Simulation summary

compound; symmetry; method; mean atomic volume [Å^3/atom]; experimental value
Sr5(PO4)3Cl; P63/m; r²SCAN+rVV10; 14.3; volume = 14.44 Å³/atom (diffraction)